Task: estimate the DFT (PBEsol) result for a neutral missing zinc atom (VZn) (site 3 of 3) in ordered Mg0.125Cd0.375Zn0.5O (space group #8) (32-atom supercell, referenced to the pure elements).
Answer: energy of formation 5.7 eV

Task: estimate the MACE-MPA-0 (machine-learned potential) result for ordered Si0.5Ge0.5 (space group #166).
Answer: volume per atom 22 Å^3/atom

Q: What does PET-OMat-S (machine-learned potential) give for HfZrTi3MoN6 (space group #8)?
A: The Hill shear modulus is 132.2 GPa, the Hill-averaged Young's modulus is 338.1 GPa, the highest zone-center phonon frequency of the computed cell is 638.9 cm^-1, the ΔH_mix relative to Hf2Ti3MoN6 (Cm) and Zr2Ti3MoN6 (Cm) is -0.639 meV per atom, the Poisson's ratio (Hill) is 0.279 and the longitudinal wave speed c_L in a polycrystal is 7.441 km/s.

Task: estimate the PET-MAD-S 1.6+D3(BJ) (machine-learned potential) result for a two-dimensional (2D) nanosheet of Td-TaIrTe4 (1L nanosheet).
Answer: cleavage energy 0.4 J/m2

Task: estimate the WC result for the (100) surface of NaYBi (space group I4/mmm) (4.5 Å film) (remark: doubtful: it includes the strain energy of another functional's geometry).
Answer: surface formation energy 0.8 J/m2

Q: What does r2SCAN+rVV10 give for the (0 0 1) face of Ti3CN2 (space group #139) (12.7 Å thick)?
A: The density of states within about 0.2 eV of the Fermi energy is 0.353 states/eV per atom.

Q: What does MACE-MPA-0 (machine-learned potential) give for BaFeCoAs2 (space group #119)?
A: The elastic stiffness constant C44 is 40.67 GPa, the Poisson's ratio (Hill) is 0.328, the longitudinal wave speed c_L in a polycrystal is 4.434 km/s, the polycrystalline shear wave velocity is 2.242 km/s and the Debye temperature from elastic constants is 276.7 K.

Q: What does PET-OMat-S (machine-learned potential) give for a neutral Se-on-S antisite in CdZnSSe (space group Pmc21) (32-atom cell, from the pure elements)?
A: The energy of formation is 0.1 eV.

Task: estimate the DFT-LDA result for an indium substitutional (InNi) in fcc Ni (3.7% In doping).
Answer: lattice constant a 3.458 Å, average distance from the dopant site to its 12 nearest neighbors 2.500 Å and per-atom volume change ΔV/V_0 3.058 %

Task: estimate the DFT (PBE) result for a substitutional fluorine impurity at the oxygen site (FO) in MnO (space group #166) (site fraction 1/14).
Answer: lattice constant a 3.191 Å, unit-cell edge length c 7.471 Å, average distance from the dopant site to its 6 nearest neighbors 2.379 Å and per-atom volume change ΔV/V_0 0.898 %

Q: What does DFT (PBEsol) give for Zr substituting for Ti in Hf3TiN4 (space group Pm-3m) (1 in 4)?
A: The lattice constant a is 4.452 Å, the average distance from the dopant site to its 6 nearest neighbors is 2.280 Å and the per-atom volume change ΔV/V_0 is 1.133 %.

When InSe (R3m) is measured, the work function is 4.5 eV ((001) face, XPS secondary-electron cutoff).
Q: What does DFT-LDA give for the (1 1 0) face of rock-salt InSe (6.3 Å thick)?
A: The electron work function is 4.8 eV.

Q: What does DFT (PBEsol) give for a substitutional iron impurity at the cobalt site (FeCo) (next to 6 Co, 6 Ge and 1 Si) in ordered CoSi0.25Ge0.75 (space group #146) (-1% biaxial strain in the (0001) plane (cubic {111}), 25% Fe substitution)?
A: The lattice constant a is 6.351 Å, the unit-cell edge length c is 7.908 Å, the average distance from the dopant site to its 13 nearest neighbors is 2.591 Å and the per-atom volume change ΔV/V_0 is 0.325 %.

Task: estimate the DFT (PBEsol) result for a substitutional tellurium impurity at the arsenic site (Te_{As}) (site 2 of 2) in Li7VAs4 (space group #15) (site fraction 1/8).
Answer: lattice constant a 13.45 Å, cell length b 6.076 Å, unit-cell edge length c 12.05 Å, average distance from the dopant site to its 8 nearest neighbors 2.741 Å and per-atom volume change ΔV/V_0 3.202 %

Q: What does DFT-LDA give for GeBiSbSe4 (space group R3m)?
A: The calculated bandgap is 0.3 eV.

Q: What does r2SCAN meta-GGA give for the (0 1 0) face of ordered Sb2Se0.5Te2.5 (space group #12) (8.5 Å thick)?
A: The EA is 4.1 eV.

Q: What does optB86b-vdW give for a two-dimensional (2D) nanosheet of BiSbTe3 (space group #12) (layer count 2)?
A: The EA is 4.5 eV.

Task: estimate the DFT (PBEsol) result for a neutral missing germanium atom (VGe) (site 4 of 6) in SnGe6C (space group #156) (32-atom supercell, referenced to the pure elements).
Answer: energy of formation 2.0 eV

Q: What does r2SCAN+D3(BJ) give for a substitutional arsenic impurity at the selenium site (AsSe) (site 3 of 3) in ordered TaS0.5Se1.5 (space group #156) (site fraction 1/12) (remark: doubtful)?
A: The unit-cell edge length c is 12.49 Å.

Q: What does PET-OMat-S (machine-learned potential) give for the (100) surface of α-cristobalite-like CO2 (space group P41212) (6.1 Å film)?
A: The surface formation energy is -0.7 J/m2.

Experiment gives SiO2 (P3221) a volume of 12.55 Å³/atom (diffraction).
Task: estimate the SevenNet-0 (machine-learned potential) result for α-quartz SiO2 (space group P3221).
Answer: volume per atom 13 Å^3/atom

Q: What does DFT (PBE) give for the (1 0 0) face of Ga2AlPAs2 (space group #119) (7.9 Å thick)?
A: The calculated bandgap is 1.1 eV.

Q: What does DFT (PBE) give for a (110) slab of CoFe (slab thickness of about 8 Å)?
A: The magnetic moment per atom is 2.3 Bohr magnetons per atom.

Q: What does DFT (PBEsol) give for the (11-20) face of wurtzite BeO (space group #186) (8.1 Å thick)?
A: The average nearest-neighbor distance is 1.587 Å, the geometric slab thickness excluding atomic radii is 6.689 Å and the shortest nearest-neighbor distance is 1.524 Å.

Q: What does HSE06 hybrid DFT give for Sb substituting for Te (site 4 of 4) in a sheet of Ga3Te2Se (1 in 12)?
A: The ionization energy is 5.7 eV.

Measurements on MoS2 (P63/mmc) find an electron mass of 0.85 m_e (approximate, electron-doped surface layer, density of order 1e13 cm-2, ARPES).
Task: estimate the DFT-LDA result for 3R-MoS2.
Answer: conduction-band effective mass 0.59 mₑ

Q: What does DFT (PBEsol) give for CoNi2 (space group #164)?
A: The lattice constant a is 2.446 Å, the unit-cell edge length c is 6.006 Å, the calculated density is 9.408 g/cc, the average nearest-neighbor distance is 2.439 Å and the shortest nearest-neighbor distance is 2.439 Å.

Task: estimate the DFT-LDA result for a boron substitutional (BGe) in diamond-cubic Ge (site fraction 1/54) (remark: doubtful).
Answer: energy of substitution 0.8 eV

Task: estimate the vdW-DF-cx result for the (1 1 0) face of BSb (space group #216) (5.5 Å thick).
Answer: calculated bandgap 0.0 eV

Q: What does DFT (PBEsol) give for the (0 0 1) face of scheelite-type ZrGeO4 (5.3 Å thick)?
A: The EA is 3.8 eV.

Task: estimate the DFT (PBE) result for the (1 0 0) face of Pt3Au2Cu (space group #12) (12.7 Å thick).
Answer: electron work function 5.2 eV

Q: What does DFT (PBEsol) give for a neutral missing strontium atom (VSr) in tetragonal SrTiO3 (40-atom supercell, referenced to the pure elements)?
A: The energy of formation is 8.8 eV.